PBEsol+D3(BJ) run on cubic CdSe (F-43m, cubic) (remark: without LO-TO splitting) finished: highest-frequency Γ mode without LO–TO splitting = 187 cm⁻¹ [lab value: zone-centre TO phonon = 169 cm⁻¹ (zincblende, 300 K)]
PBE0@PBE run on gallium aluminum nitride (Ga₂AlN₃) (Cm, monoclinic) finished: computed bandgap = 4.5 eV [lab value: Ga2AlN3 (alloy, P63mc): band gap = 4.09 eV (film, photoluminescence peak)]
PBEsol run on HfZrCN (Pm, monoclinic) finished: enthalpy of formation = -1.5 eV per atom
PBE run on sodium sulfide (Na₂S) (P6₃/mmc, hexagonal) finished: enthalpy of formation = -1.0 eV per atom [lab value: Na2S (Fm-3m): formation enthalpy = -389.1 kJ/mol, or -1.344 eV/atom (298 K)]